DFT results

TiPdGe [P-62m], -1.5% biaxial strain in the (0001) plane, other dimensions held | PBE | electronic DOS in a window of about ±0.2 eV centered on the Fermi energy: 0.507 states/eV per atom | energy relative to the unstrained structure: 7.859 meV/atom | direction-averaged in-plane stress σip (positive for tension): -5.437 GPa
MoPt2-type Pt₂V | vdW-DF-cx | electronic DOS in a window of about ±0.2 eV centered on the Fermi energy: 0.689 states/eV per atom | mean Fermi speed: 4.632 10⁵ m/s
BaPtAl [P-6m2] | PBEsol | electronic DOS in a window of about ±0.2 eV centered on the Fermi energy: 0.878 states/eV per atom
V₄C [Pm3̄m] | PBEsol | electronic DOS in a window of about ±0.2 eV centered on the Fermi energy: 1.208 states/eV per atom
SnZrSe₂Te₂, ultrathin sheet, under an in-plane biaxial strain of +1.5% | PBEsol | electronic DOS in a window of about ±0.2 eV centered on the Fermi energy: 0.277 states/eV per atom | energy relative to the unstrained structure: 3.869 meV/atom | average in-plane stress (tensile positive): 0.938 N/m
Ir₄SiGe [P6̄m2] | WC | electronic DOS in a window of about ±0.2 eV centered on the Fermi energy: 0.485 states/eV per atom
half-Heusler SnPtMn [F4̄3m], pressure: 12 GPa | PBE | electronic DOS in a window of about ±0.2 eV centered on the Fermi energy: 0.568 states/eV per atom | mean Fermi speed: 5.102 10⁵ m/s | electron spin polarization in an energy window around EF: -13.01 % | largest atomic spin magnetic moment: 3.460 μ_B [experimental value: SnPtMn (cubic half-Heusler, F-43m) at ambient pressure: ordered moment = 3.52 μB (for Mn, 2 K, powder neutron diffraction)]
CuSnO₂ [P4mm] | r2SCAN | electronic DOS in a window of about ±0.2 eV centered on the Fermi energy: 0.399 states/eV per atom | mean Fermi speed: 3.646 10⁵ m/s
TiZrSi₂ [Cmmm], lattice fixed to that of NbTiSi₂ | PBE | electronic DOS in a window of about ±0.2 eV centered on the Fermi energy: 0.573 states/eV per atom
HfTiVN3 [P3m1] | RPBE | electronic DOS in a window of about ±0.2 eV centered on the Fermi energy: 0.525 states/eV per atom
Pd₃PtSi₄ [Pm], (010) biaxial strain, ε = +1.2% | AM05 | electronic DOS in a window of about ±0.2 eV centered on the Fermi energy: 0.264 states/eV per atom
Fe₂BaP₂ [I4/mmm] | RPBE | electronic DOS in a window of about ±0.2 eV centered on the Fermi energy: 0.536 states/eV per atom
W₃V₂Hf [Cmmm] | LDA (VWN) | electronic DOS in a window of about ±0.2 eV centered on the Fermi energy: 0.943 states/eV per atom
Al₃Ga₃Zr₂ [I4̄m2], (001) biaxial strain, ε = -1.6% | PBE | electronic DOS in a window of about ±0.2 eV centered on the Fermi energy: 0.233 states/eV per atom
titanium monoboride [Pnma], (001) biaxial strain, ε = -0.8% | PBEsol | electronic DOS in a window of about ±0.2 eV centered on the Fermi energy: 0.494 states/eV per atom | energy relative to the unstrained structure: 2.919 meV/atom | direction-averaged in-plane stress σip (positive for tension): -4.564 GPa
iron [Fm3̄m] | PBE (remark: doubtful) | electronic DOS in a window of about ±0.2 eV centered on the Fermi energy: 1.734 states/eV per atom | mean Fermi speed: 3.558 10⁵ m/s | G_VRH: 173.6 GPa | VRH-averaged elastic modulus E: 432.7 GPa | elastic stiffness constant C11: 423.6 GPa | elastic stiffness constant C12: 214.3 GPa [experimental value: Fe (α, Im-3m): shear modulus = 82 GPa (293 K); Fe (α, bcc, Im-3m): Young's modulus = 207 GPa (298 K)]